Ga2Ge4O11 (P-1) / r2SCAN+rVV10 / bulk modulus B_0: 53 GPa
GaAlSbAs (R3m) / r2SCAN+rVV10 / bulk modulus B_0: 63 GPa
CuIn3P2Te2 (P-4m2, tetragonal) / r2SCAN+rVV10 / bulk modulus B_0: 61 GPa
Zr4MoN4 (I4/m, tetragonal) / r2SCAN / bulk modulus B_0: 239 GPa
Sr10MnRu4O20 (I4/m, tetragonal) / r2SCAN / bulk modulus B_0: 138 GPa
YGaN2 (Pna21) / r2SCAN / bulk modulus B_0: 145 GPa
Ni3GeS4 (C2) / r2SCAN / bulk modulus B_0: 83 GPa
SmInS3 (Pnma, orthorhombic) / r2SCAN+rVV10 / bulk modulus B_0: 89 GPa
KGdCuO3 (C2/m) / r2SCAN+U / bulk modulus B_0: 89 GPa
Ag2MgSiS4 (I-42m, tetragonal) / r2SCAN / bulk modulus B_0: 64 GPa
Li2Cr3SbO8 (P6_3mc, hexagonal) / r2SCAN+U / bulk modulus B_0: 164 GPa
LaFe2Ge2 (I4/mmm, tetragonal) / r2SCAN / bulk modulus B_0: 98 GPa
PrGa4 (Imma, orthorhombic) / r2SCAN / bulk modulus B_0: 71 GPa
Sc4Bi3Se (Cmmm, orthorhombic) / r2SCAN / bulk modulus B_0: 68 GPa
La2Zr2O7 (Fd-3m) / r2SCAN / bulk modulus B_0: 170 GPa [experiment: bulk modulus = 168 GPa (powder, synchrotron XRD in a diamond anvil cell)]
double perovskite Ba2CaTeO6 / r2SCAN / bulk modulus B_0: 118 GPa
lithium nitrate (R-3c, rhombohedral) / r2SCAN+rVV10 / bulk modulus B_0: 51 GPa [experiment: bulk modulus = 40 GPa]
hexagonal perovskite Ba3Fe2TeO9 / r2SCAN+U / bulk modulus B_0: 128 GPa
manganese monoboride (Cmcm, orthorhombic) / r2SCAN / bulk modulus B_0: 254 GPa
Sr2ZnIrO6 (I4/m) / r2SCAN / bulk modulus B_0: 150 GPa
Cu13Si2 (P-1, triclinic) / r2SCAN+rVV10 / bulk modulus B_0: 170 GPa
Ag2ZnSiS4 (I-42m, tetragonal) / r2SCAN / bulk modulus B_0: 69 GPa
Mg3V2O8 (Cmce) / r2SCAN+U / bulk modulus B_0: 121 GPa
Tm5Co2Au (I4/mcm) / r2SCAN / bulk modulus B_0: 72 GPa
NdSeF (P4/nmm) / r2SCAN+D4 / bulk modulus B_0: 97 GPa
TbNi2Ir3 (P6/mmm, hexagonal) / r2SCAN / bulk modulus B_0: 230 GPa
Ba2Cu7(AsO4)6 (P-1, triclinic) / r2SCAN+U / bulk modulus B_0: 83 GPa
Bi3AsS3 (R3m, rhombohedral) / r2SCAN / bulk modulus B_0: 29 GPa
La4Te3S (R-3m, rhombohedral) / r2SCAN+rVV10 / bulk modulus B_0: 65 GPa
BaMgO2 (P3_121, trigonal) / r2SCAN / bulk modulus B_0: 86 GPa
MgZnTeSe (R3m, rhombohedral) / r2SCAN+rVV10 / bulk modulus B_0: 49 GPa
MgBeSe2 (I-42d, tetragonal) / r2SCAN+rVV10 / bulk modulus B_0: 64 GPa